First-principles data

formula; symmetry; case; functional; remark; result; observed
CdRhF6; R-3; -; DFT (PBEsol); -; minimum optical phonon frequency ω_min at the Γ point (imaginary modes negative) 109.5 cm-1; -
orthorhombic Co3In2B2; Cmmm; -; HSE06 hybrid DFT; -; "electronic DOS in a window of about ±0.2 eV centered on the Fermi energy 0.116 states/eV per atom; electron spin polarization in an energy window around EF 16.03 %; highest spin moment of any atom 1.404 μ_B"; -
tetragonal CuAgSn; P4/nmm; -; DFT (PBEsol); -; "electronic DOS in a window of about ±0.2 eV centered on the Fermi energy 0.390 states/eV per atom; shear modulus (VRH average) 13.65 GPa; polycrystalline Young's modulus (Hill) 38.87 GPa; stiffness matrix element C11 109.6 GPa; stiffness matrix element C12 62.39 GPa; stiffness matrix element C13 72.78 GPa"; -
C15 ZrCo2; Fd-3m; -1.6% uniaxial strain along [001]; DFT (PBEsol); -; "ρλ product along [001] 8.339 10⁻¹⁶ Ω m²; energy difference ΔE with respect to the unstrained lattice 2.322 meV/atom; uniaxial tensile stress (negative in compression) -3.537 GPa"; -
monoclinic AlBN2; Pm; -; rev-vdW-DF2; -; minimum optical phonon frequency ω_min at the Γ point (imaginary modes negative) 273.5 cm-1; -
hexagonal TiRhAl2; P-6m2; -; DFT (PBEsol); -; elastic Debye temperature θD 491.3 K; -
monoclinic ordered Ba0.5Sr1.5SnS4; C2; -; HISS; -; "hole conductivity effective mass (directional harmonic mean) 0.745 m₀; energy of mixing ΔE_mix (reference states: Sr2SnS4 and Ba2SnS4, both in space group Ama2) 0.034 meV/atom"; -
trigonal In3NAsSb; P3m1; uniaxial [1-100] strain of -1%; MACE-MPA-0 (machine-learned potential); -; atomic volume 26.6 Å³ per atom; -
rhombohedral ordered MgS0.5Se0.5; R-3m; (0001) in-plane biaxial strain of +0.5%; RS-DDH; -; computed minimum direct band gap 3.891 eV; -
tetragonal ScHfAu4; P4/mmm; -; DFT (PBEsol); -; "stiffness matrix element C33 303.8 GPa; stiffness matrix element C44 73.24 GPa; isotropically averaged Drude plasma energy 3.486 eV; ab-plane unscreened plasma frequency 4.160 eV; ωp ∥ c 1.365 eV; direction-averaged ρλ 24.85 10⁻¹⁶ Ω m²"; -
trigonal Ge4Si3C; P3m1; -; r2SCAN meta-GGA; without LO-TO splitting; ω_max(Γ) 629 cm-1; -
cubic NiAu7; Fm-3m; -; r2SCAN meta-GGA; -; "electron-phonon coupling constant λ 0.163; electron mean free path λ (300 K) 25.42 nm"; -
tetragonal Ba2SrZn; P4mm; -; HSE06 hybrid DFT; -; enthalpy of formation -0.06 eV/atom; -
rock-salt BaTe; Fm-3m; (110) plane strained biaxially by +3%, remaining dimensions unchanged; GW (G0W0 from PBE); -; computed band gap 2.62 eV; -
rhombohedral ordered InP0.75Sb0.25; R3m; -; PET-OMat-S (machine-learned potential); without LO-TO splitting; ω_max(Γ) 302 cm-1; -
NaAgO2; C2/c; -; HSE06 hybrid DFT; -; enthalpy of formation -0.51 eV/atom; -
monoclinic As2Te3; -; -; r2SCAN+D3(BJ); -; computed minimum direct band gap 0.642 eV; band gap 1.0 eV (298 K)
trigonal Zr2Ni4ZnAl; P-3m1; -; r2SCAN+rVV10; -; atomic volume 14.2 Å³ per atom; -
orthorhombic Li2CaMg3Au6; Cmmm; -; MACE-MPA-0 (machine-learned potential); -; "transverse sound velocity vt of the polycrystalline aggregate 1.319 km s⁻¹; elastic Debye temperature θD 166.8 K"; -
K2Mg2AsP; P4mm; 1 + 1 superlattice; r2SCAN meta-GGA; -; atomic volume 25.8 Å³ per atom; -
cubic ordered Mg0.75Hg0.25Te; P-43m; pressure: 8 GPa; DFT (PBEsol); -; minimum optical phonon frequency ω_min at the Γ point (imaginary modes negative) -31.13 cm-1; -
monoclinic ordered Ba1.5Sr0.5SiS4; C2; -; WC; doubtful: it includes the strain energy of another functional's geometry; enthalpy of formation -1.62 eV/atom; -
trigonal Ga5B3N6As2; P3m1; -; DFT (PBEsol); -; enthalpy of formation -0.24 eV/atom; -
rhombohedral BaPdAgIn; R3m; -; r2SCAN meta-GGA; -; "resistivity–mean free path product in the basal plane 12.11 10⁻¹⁶ Ω m²; ρλ product along [001] 47.87 10⁻¹⁶ Ω m²"; -
orthorhombic TaVN2; Pmn21; -; PET-MAD-S 1.6 (machine-learned potential); doubtful: the cell is unstable against strain in DFT; "shear modulus (VRH average) 60.02 GPa; polycrystalline Young's modulus (Hill) 165.4 GPa; ν_VRH 0.378; longitudinal wave velocity of the polycrystalline aggregate 5.779 km s⁻¹; transverse sound velocity vt of the polycrystalline aggregate 2.557 km s⁻¹; elastic Debye temperature θD 377.9 K"; -
cubic CaHg3F8; Pm-3m; -; DFT (PBEsol); -; static dielectric constant 10.1; -
LiCuO; I4/mmm; -; HSE06 hybrid DFT; -; computed minimum direct band gap 2.993 eV; -
hexagonal Ni6SnSb; P-6m2; -; r2SCAN meta-GGA; -; atomic volume 12.5 Å³ per atom; -
hcp Ag; -; (11-20) in-plane biaxial strain of +2%; GFN1-xTB (tight binding); -; atomic volume 19.3 Å³ per atom; unstrained Ag (P63/mmc): volume 17.81 Å³/atom (diffraction)
hexagonal Ti6CN5; P-6m2; -; PET-OMat-S (machine-learned potential); -; "shear modulus (VRH average) 134.6 GPa; polycrystalline Young's modulus (Hill) 342.3 GPa; stiffness matrix element C11 474.6 GPa; stiffness matrix element C12 118.6 GPa; stiffness matrix element C13 98.13 GPa; stiffness matrix element C33 689.3 GPa"; -
rhombohedral ordered ZnSe0.4Te0.6; R3m; -; AM05; -; enthalpy of formation -0.38 eV/atom; -
Sc2InGaO6; P-3m1; -; SG4; -; "minimum optical phonon frequency ω_min at the Γ point (imaginary modes negative) 67.73 cm-1; average electronic part of the relative permittivity 4.778; directionally averaged long-wavelength refractive index 2.186; Δn (ne − no) -0.048"; -